Simulation summary

When GeTe (space group F$\bar{4}$3m, no. 216) is calculated with DFT-PBEsol, the enthalpy of formation is 0.20 eV atom⁻¹. In experiments on GeTe (R3m), the formation enthalpy is -49.5 kJ/mol, or -0.2565 eV/atom (powder, 298 K).
We ran DFT-r2SCAN on ordered Ga$_{0.75}$In$_{0.25}$Sb (space group P3m1, no. 156) and found that its enthalpy of formation is -0.20 eV atom⁻¹.
When GdMn$_{2}$Co$_{9}$Ni (space group Imm2, no. 44) is calculated with PBE+U, the enthalpy of formation is -0.02 eV atom⁻¹.
We ran PET-OMAD-S (machine-learned potential) on VWN (space group P4/nmm) and found that its enthalpy of formation is -0.48 eV atom⁻¹.
We ran LAK on ZrSiC2 (space group Cm) (remark: doubtful: it includes the strain energy of another functional's geometry) and found that its enthalpy of formation is -0.14 eV atom⁻¹.
When RbPF6 (space group R-3) is calculated with DFT-PBEsol, the enthalpy of formation is -2.86 eV atom⁻¹.
We ran DFT-PBE on Ta3Fe2Ge (space group Fd-3m) and found that its enthalpy of formation is -0.24 eV atom⁻¹.
When high-temperature Ru$_{2}$Ge$_{3}$ is calculated with DFT-r2SCAN, the enthalpy of formation is -0.33 eV atom⁻¹.